Crystal  Symmetry  System  Functional  Remark  Result  observed
ordered AlP0.5As0.5  R3m  -  WC  -  formation energy per atom -0.53 eV/atom  -
AlInGa2SbAs3  R3m  1 + 1 superlattice  DFT-PBE  -  formation energy per atom -0.24 eV/atom  -
HfSSe  -  free-standing 2D crystal, two monolayers in the same orientation, sulfur above sulfur  PBE0@PBE  doubtful  electron affinity (EA) 4.43 eV  -
Zn4S2TeSe  P-4m2  superlattice, 2/2 stacking  DFT-PBE  -  cell volume per atom 23.2 Å³/atom  -
WRu2Co intermetallic  P-6m2  -  DFT-PBE  -  total magnetic moment per atom 0.38 μB/atom  -
aluminum gallium oxide AlGaO3  Cm  superlattice, 1/1 stacking  DFT-HSE06  -  calculated band gap Eg 4.97 eV  AlGaO3 (alloy, R-3c): band gap = 6.45 eV (film, XPS energy-loss onset)
MoSiC2  P6_3mc  -  DFT-r2SCAN  -  calculated band gap Eg 0.00 eV  -
CrNiAs  Pmm2  -  DFT-PBE  doubtful: it includes the strain energy of another functional's geometry  formation energy per atom -0.02 eV/atom  -
PdIrCo4Pt2 intermetallic  P2/m  superlattice, 1/1 stacking  DFT-PBE  doubtful: it includes the strain energy of another functional's geometry  formation energy per atom 0.04 eV/atom  -
FePdPt2 intermetallic  P4/mmm  -  WC  -  DOS near EF (about ±0.4 eV) 1.046 states/eV per atom; near-EF spin polarization -40.65 %; maximum spin magnetic moment on a single atom 3.253 μ_B  -
GeC  -  sheet  DFT (LDA)  -  formation energy per atom 1.00 eV/atom  -
RbAu3PI  P3m1  -  DFT-PBEsol  doubtful: the gap is so narrow that the bands may be crossed or inverted  calculated band gap Eg 0.08 eV  -
VS2  -  sheet, two layers, turned 180°, S over S  PBE+D3(BJ)  -  total magnetic moment per atom 0.29 μB/atom  -
VSSe  -  sheet, two layers, turned 180°, Se over V  PBE+D3(BJ)  -  calculated band gap Eg 0.00 eV  -
Ag2O (silver oxide)  Fm-3m  -  DFT-r2SCAN  -  cell volume per atom 15.5 Å³/atom  Ag2O (Pn-3m): volume = 17.98 Å³/atom (diffraction)
MoS2 (molybdenum disulfide)  -  free-standing 2D crystal, bilayer, one layer rotated by 180°, S at the hollow site  DFT (LDA)  -  electron affinity (EA) 4.26 eV  -
Pd2Cu2InSnBi2  P3m1  superlattice, 2/2 stacking  optB88-vdW  -  DOS near EF (about ±0.4 eV) 0.422 states/eV per atom  -
titanium germanide TiGe  F-43m  -  HSE03  -  calculated band gap Eg 0.65 eV  -
CoZnOSe  P3m1  -  DFT-PBEsol  -  cell volume per atom 15.7 Å³/atom  -
Nb2TiCN2  Pm  -  PET-OMAD-S (machine-learned potential)  -  ΘD (elastic) 647.6 K  -
CoPtPdNi intermetallic  Pmmm  -  DFT-PBEsol  -  total magnetic moment per atom 0.86 μB/atom  -
NaLiTeSe  P3m1  superlattice, 4/4 stacking  DFT-PBEsol  -  formation energy per atom -0.72 eV/atom  -
ZrAsBr  -  free-standing 2D crystal  DFT (LDA)  doubtful  ionization potential (IP) 5.47 eV  -
ZnCdSeTe  Pmm2  1 + 1 superlattice  PBE+D3(BJ)  -  cell volume per atom 28.6 Å³/atom  -
GaS (gallium(II) sulfide)  -  free-standing 2D crystal, bilayer, 180° twist, S on top of S  rSCAN  -  electron affinity (EA) 3.85 eV  -
Zn2PI  R3m  -  DFT-PBEsol  -  a-axis length 4.030 Å; unit-cell edge length c 21.43 Å; ρ 4.772 g/cc; mean distance to the closest neighbouring atom 2.393 Å; average Zn nearest-neighbor distance 2.288 Å  -
CoI2 (cobalt(II) iodide)  -  free-standing 2D crystal  DFT (LDA)  -  total magnetic moment per atom 0.34 μB/atom  -
PbBr2 (lead bromide)  -  free-standing 2D crystal, 180°-twisted bilayer with Br directly above non-interfacial Br  r²SCAN+rVV10  -  electron affinity (EA) 4.20 eV  -
Mg3In3Ge2  Pm  -  DFT-PBE  -  DOS near EF (about ±0.4 eV) 0.380 states/eV per atom  -
Ba2F2BrCl  P2_1/m  superlattice, 2/2 stacking  DFT-PBEsol  -  CBM effective mass 0.53 mₑ  -
Nb4CN2  I-4m2  -  PET-OMat-S (machine-learned potential)  -  Voigt–Reuss–Hill shear modulus 132.6 GPa; VRH-averaged elastic modulus E 337.9 GPa; elastic modulus C11 533.2 GPa; elastic modulus C12 105.5 GPa; elastic modulus C13 124.2 GPa; elastic modulus C33 469.2 GPa  -
InI (indium(I) iodide)  Cmcm  -  DFT (LDA)  doubtful  hole effective mass (harmonic mean over directions) 0.198 mₑ  -